Simulation summary

r²SCAN+U fit to orders run on nickelous oxide in P6₃/mmc, transition: Néel finished: Néel temperature in the mean-field approximation from a fit to the energies of magnetic configurations = 362 K, θCW (fit to energies of magnetic configurations) = -319 K, magnon bandwidth from energy mapping = 101 meV, spin-wave velocity vsw from exchange constants fitted to different magnetic orders = 30.5 km s⁻¹; vs experiment: NiO (Fm-3m): Curie-Weiss temperature -1310 K, highest magnon energy 117 meV (roughly, at 78 K, by inelastic neutron scattering, on a crystal with four domains)
r²SCAN fit to orders run on orthorhombic lanthanum iron oxide in Pnma, transition: Néel finished: Néel temperature in the mean-field approximation from a fit to the energies of magnetic configurations = 1129 K, θCW (fit to energies of magnetic configurations) = -1313 K, magnon bandwidth from energy mapping = 120 meV, spin-wave velocity vsw from exchange constants fitted to different magnetic orders = 41.1 km s⁻¹; vs experiment: Curie-Weiss temperature -2000 K (very approximate, Curie-Weiss law poorly obeyed)
r²SCAN+U fit to orders run on Fe₃Li₂O₅ in Pnna, transition: Néel finished: Néel temperature in the mean-field approximation from a fit to the energies of magnetic configurations = 972 K, θCW (fit to energies of magnetic configurations) = -920 K, magnon bandwidth from energy mapping = 118 meV, spin-wave velocity vsw from exchange constants fitted to different magnetic orders = 27.0 km s⁻¹
r²SCAN fit to orders run on LiCa3OsO6 in R-3c, transition: Néel finished: Néel temperature in the mean-field approximation from a fit to the energies of magnetic configurations = 173 K, θCW (fit to energies of magnetic configurations) = -215 K, magnon bandwidth from energy mapping = 31 meV, spin-wave velocity vsw from exchange constants fitted to different magnetic orders = 18.9 km s⁻¹